Simulation summary

Within DFT (PBE), CsAlH4 (Pnma) is found to have an energy per atom referenced to the I$\bar{4}$m2 structure of -38.98 meV per atom.
TiPdSi$_{2}$ (Pmc2$_{1}$) was studied in DFT (PBE), where its E$_{f}$ equals -0.49 eV per atom.
Within GFN1-xTB (tight binding), Ge$_{11}$Si (Cm) is found to have a V/N of 24.2 A^3/atom.
Within DFT (LDA), TiVO$_{4}$ (Pmn2$_{1}$) is found to have a largest local spin magnetic moment μ$_{spin}$ of 0.884 μB.
Within DFT (PBEsol), Zr$_{3}$Si$_{3}$N$_{8}$ (P$\bar{6}$) is found to have a calculated band gap E$_{g}$ of 2.04 eV.
Within PBE0@PBE, WMoS$_{4}$ (P$\bar{6}$m2) (+1% biaxial strain in the (0001) plane) is found to have a calculated band gap E$_{g}$ of 1.94 eV. Experiment gives unstrained WMoS4 (alloy, P63/mmc) a band gap of 1.4 eV (photoluminescence at ambient conditions).
Within DFT (PBE), GeSi$_{3}$C$_{6}$ (Cm) (+2.4% biaxial strain in the (010) plane, other dimensions held) is found to have a DOS within ~0.2 eV of E$_{F}$ of 0.179 states/eV per atom, a strain energy of 12.09 meV per atom and an average of the two in-plane principal stresses (tension taken as positive) of 9.197 GPa.
Within PBE+D3(BJ), WTaS$_{4}$ (R3m) is found to have an E$_{f}$ of -1.05 eV per atom.
Zr4Al3 (P6/mmm) (-2.4% biaxial strain in the (0001) plane) was studied in DFT (r2SCAN), where its DOS within ~0.2 eV of E$_{F}$ equals 0.497 states/eV per atom, its strain energy equals 18.13 meV per atom and its average of the two in-plane principal stresses (tension taken as positive) equals -6.225 GPa.
PbMg$_{3}$Se$_{2}$Te$_{2}$ (Pm) was studied in HSE06@PBE, where its calculated band gap E$_{g}$ equals 1.98 eV.
Within DFT (LDA), LiTl2Bi3Se6 (C2/m) is found to have a calculated band gap E$_{g}$ of 0.36 eV.
A sheet of BiSbSe3 (+4% biaxial strain in its plane) was studied in DFT (PBEsol), where its conduction band minimum below the vacuum level equals 5.57 eV.